First-principles data

PET-MAD-S 1.6+D3(BJ) (machine-learned potential) run on 2H-SnS₂, +1% uniaxial strain along [1-100] (remark: without LO-TO splitting) finished: highest optical phonon frequency at Γ = 351 cm^-1 [measured: unstrained SnS2 (P-3m1): highest zone-centre phonon = 339 cm⁻¹ (single crystal, room-temperature far-infrared reflectivity)]
PBEsol run on ordered Si₂.₅Ge₀.₅C₂ (space group Cm, no. 8) (remark: doubtful: it includes the strain energy of another functional's geometry) finished: formation energy per atom = 0.18 eV/atom
PET-OMat-S (machine-learned potential) run on ZrSnPt2S8 (space group C2/m) finished: G_H = 23.46 GPa, aggregate Young's modulus Y (VRH) = 58.54 GPa, ν_H = 0.247, v_L (polycrystal) = 3.625 km s⁻¹, transverse acoustic velocity v_T in polycrystalline form = 2.100 km s⁻¹, elastic-constant Debye temperature T_D = 246.6 K
PBE run on ordered Cd₀.₅Zn₀.₅Te (space group R3m, no. 160) finished: bulk modulus B_0 = 38 GPa